Computed values

DFT (PBEsol) gives the (101) facet of Co8Al (space group I4/mmm) (t_film = 9.4 Å) a magnetic moment of 1.36 μB/atom.
AM05 gives Ge(P) (next to 2 Al, 1 Ga and 1 P) in GaAlP2 (space group C2/m) (1-in-16 replacement) (remark: doubtful: it includes the strain energy of another functional's geometry) a substitutional energy of 1.49 eV.
DFT (PBEsol) gives YRuSi (space group Pnma) an electronic DOS in a window of about ±0.4 eV centered on the Fermi energy of 0.675 states/eV per atom.
MACE-MPA-0 (machine-learned potential) gives the (001) facet of YVGe (space group P4/nmm) (t_film = 7.6 Å) a surface energy σ of 1.01 J/m^2.
HSE06 hybrid DFT predicts that a 2D sheet of Pd2SeS3 (space group Pc) (2L) has a theoretical band gap of 1.28 eV.
vdW-DF2 gives the (10-10) facet of CaMgIn (space group P-62m) (t_film = 13.8 Å) (remark: doubtful: it includes the strain energy of another functional's geometry) a surface energy σ of 0.80 J/m^2.
MACE-MPA-0 (machine-learned potential) predicts that v(Mn) (q = 0) in V3MnGa2C2 (space group P3m1) (32 atoms per supercell, pure elements as reference) has a formation enthalpy of 2.02 eV.
Measurements on BaMgGe (P4/nmm) find a volume of 28.42 Å³/atom (diffraction). r2SCAN meta-GGA gives BaMgGe (space group Pnma) an atomic volume of 28.4 Å³ per atom.
SevenNet-l3i5 (machine-learned potential) predicts that Ca2Bi2SbPO8 (space group Cm) has a highest Γ-point phonon frequency of the simulation cell of 945.5 cm-1.
HSE06 hybrid DFT gives the (11-20) surface of Ti4C2SSe (space group P-6m2) (8.0 Å film) a workfunction of 3.85 eV.
HSE06 hybrid DFT gives S(Se) (site 1 of 2) in Y4ZnSe3 (space group I4/mmm) (1-in-12 replacement) a substitutional energy of -0.32 eV.
r2SCAN meta-GGA predicts that Y2Hf2Ir3 (space group R-3m) has an electronic DOS in a window of about ±0.2 eV centered on the Fermi energy of 0.310 states/eV per atom.
HSE06 hybrid DFT predicts that the (110) facet of RbKNaSb (space group F-43m) (t_film = 11.5 Å) has a theoretical minimum vertical band gap of 0.800 eV.
PET-OMat-S (machine-learned potential) gives a neutral Al interstitial in Ga6AlAs4Sb3 (space group P1) (28-atom cell, from the pure elements) a formation enthalpy of 2.17 eV.
r2SCAN meta-GGA gives Ge(Ag) (site 2 of 2) in Ag3PSe4 (space group Pmn21) (1-in-12 replacement) an average nearest-neighbor distance at the 6-coordinate dopant site of 2.923 angstrom and a ΔV_atom/V_atom of 0.795 %.
DFT (PBEsol) predicts that Ca substituting for Nb in NbRu2Al (space group Fm-3m) (1 in 8) has an electronic DOS in a window of about ±0.4 eV centered on the Fermi energy of 0.492 states/eV per atom.
DFT (PBEsol) gives a neutral Al-on-Ba antisite in BaAlBO3F2 (space group P63/m) (48-atom cell) a total spin magnetic moment of the cell of 1 μB and a maximum atom-resolved spin moment of 0.170 μB.
DFT-LDA predicts that Sn(Pb) in K2Pb2O3 (space group I213) (1-in-8 replacement) (remark: doubtful: it includes the strain energy of another functional's geometry) has a substitutional energy of -0.75 eV.
MACE-MPA-0 (machine-learned potential) predicts that V(Co) (q = 0) (next to 10 Co and 2 Ir) in IrCo7 (space group Fm-3m) (iridium-rich, 32 atoms/cell) has a formation enthalpy of 1.81 eV.
r2SCAN meta-GGA predicts that L12 Pd3Ag (remark: doubtful) has an average band velocity magnitude at E_F of 3.096 10⁵ m/s.
vdW-DF gives V(Ir) (q = 0) in Sr2CaLaIr (space group P4/mmm) (30 atoms per supercell) an electronic DOS in a window of about ±0.4 eV centered on the Fermi energy of 0.885 states/eV per atom.
DFT-LDA gives V(Ni) (q = 0) in ZrNiCuZn (space group F-43m) (32 atoms per supercell) an electronic DOS in a window of about ±0.4 eV centered on the Fermi energy of 0.696 states/eV per atom.
r2SCAN meta-GGA gives Co(Cr) in TiCr2 (space group Fd-3m) (Co doping level: 25%) a cell length a of 6.762 angstrom, an average nearest-neighbor distance at the 6-coordinate dopant site of 2.434 angstrom and a ΔV_atom/V_atom of -2.838 %.
r2SCAN meta-GGA predicts that LaAuPH (space group P3m1) has a bulk modulus B of 87 GPa.
r²SCAN+rVV10 gives a neutral Hf-on-Co antisite (9-fold site) in HfCoAl (space group P31m) (27-atom cell, from the pure elements) a formation enthalpy of 3.02 eV.
DFT (PBEsol) predicts that the (100) facet of Cs2MnF2Cl4 (space group I4/mmm) (t_film = 10.3 Å) has a valence band maximum below the vacuum level of 6.48 eV.
r²SCANh gives Pb substituting for Ta in monoclinic LaTaO4 (space group P21/c) (25% Pb) a theoretical maximum gap around the Fermi energy of 2.191 eV, a theoretical E_gap (HOMO-LUMO) of 1.405 eV, a total spin magnetic moment of the cell of 1 μB and a maximum atom-resolved spin moment of 0.447 μB.
r2SCAN meta-GGA gives Cd3HgSe4 (space group Cm) an atomic volume of 29.0 Å³ per atom.
HSE06 hybrid DFT gives the (0001) facet of Mg4In3 (space group P63/m) (t_film = 7.9 Å) (remark: doubtful: it includes the strain energy of another functional's geometry) a surface energy σ of 0.42 J/m^2.
vdW-DF-cx predicts that a neutral Nb vacancy in HfNbSeTe3 (space group Pm) (24-atom cell) has an electronic DOS in a window of about ±0.4 eV centered on the Fermi energy of 0.502 states/eV per atom.
r2SCAN meta-GGA predicts that the (11-20) facet of Au2AgInSb (space group P3m1) (t_film = 4.3 Å) has an electronic DOS in a window of about ±0.2 eV centered on the Fermi energy of 0.178 states/eV per atom.
PET-OMat-S (machine-learned potential) predicts that FePd2S2 (space group Ibam) has a Debye temperature Θ_D from the average sound velocity of 292.2 K.